{"formula": "C2H8MgN2O4S2", "sg": "P2_1/c, #14", "case": "at 4 GPa", "xc": "HSE06+D3", "atomic volume [A^3/atom]": 10.2, "lab value": "C2H8MgN2O4S2 (P21/c) at ambient pressure: volume 12.83 Å³/atom (diffraction)"}
{"formula": "C3H6CrN2O6", "sg": "P2_1/m, #11", "case": "at 2 GPa", "xc": "DFT (LDA)", "atomic volume [A^3/atom]": 8.7}
{"formula": "Pb2Te3", "sg": "C2/c, #15", "xc": "GFN1-xTB (tight binding)", "remark": "doubtful: it relaxed to a cell whose proportions differ from the given one's by over 8%", "atomic volume [A^3/atom]": 29.4}
{"formula": "CoAu3In2", "sg": "Cm", "xc": "DFT-PBEsol", "atomic volume [A^3/atom]": 18.5}
{"formula": "Cd3Pb2SeTe4", "sg": "I4mm, #107", "case": "at 6 GPa", "xc": "MACE-MPA-0 (machine-learned potential)", "atomic volume [A^3/atom]": 27.5}
{"formula": "NbRe2S4Se2", "sg": "P3m1, #156", "xc": "r2SCAN+D3(BJ)", "atomic volume [A^3/atom]": 20.0}
{"formula": "C2H4FNO", "sg": "P-1, #2", "xc": "r2SCAN+D3(BJ)", "atomic volume [A^3/atom]": 8.5, "lab value": "volume 9.67 Å³/atom (diffraction)"}
{"formula": "Co12W", "sg": "Im-3, #204", "xc": "DFT-r2SCAN", "atomic volume [A^3/atom]": 11.6}
{"formula": "MnAl6Si2", "sg": "P-62m", "xc": "WC", "atomic volume [A^3/atom]": 15.2}
{"formula": "MgPbSe2", "sg": "C2/m, #12", "xc": "DFT-PBEsol", "atomic volume [A^3/atom]": 24.4}
{"formula": "CdCu3Pd", "sg": "C2/c, #15", "xc": "DFT-PBEsol", "atomic volume [A^3/atom]": 13.5}
{"formula": "IrTi8", "sg": "I4/mmm, #139", "case": "at 4 GPa", "xc": "DFT-r2SCAN", "atomic volume [A^3/atom]": 16.0}
{"formula": "Fe5Ni7", "sg": "C2/m, #12", "xc": "DFT-PBEsol", "atomic volume [A^3/atom]": 10.8}
{"formula": "Pu3Si2", "sg": "P4/mbm", "xc": "DFT-r2SCAN", "atomic volume [A^3/atom]": 23.4}
{"formula": "Ag2InLa4Rh", "sg": "R-3m, #166", "case": "+1% biaxial strain parallel to (0001)", "xc": "DFT-PBEsol", "atomic volume [A^3/atom]": 26.1}
{"formula": "davemaoite (monocalcium silicate)", "sg": "Pm-3m, #221", "case": "at 3 GPa", "xc": "DFT-PBEsol", "atomic volume [A^3/atom]": 9.0, "lab value": "CaSiO3 (P-1) at ambient pressure: volume 12.18 Å³/atom (diffraction)"}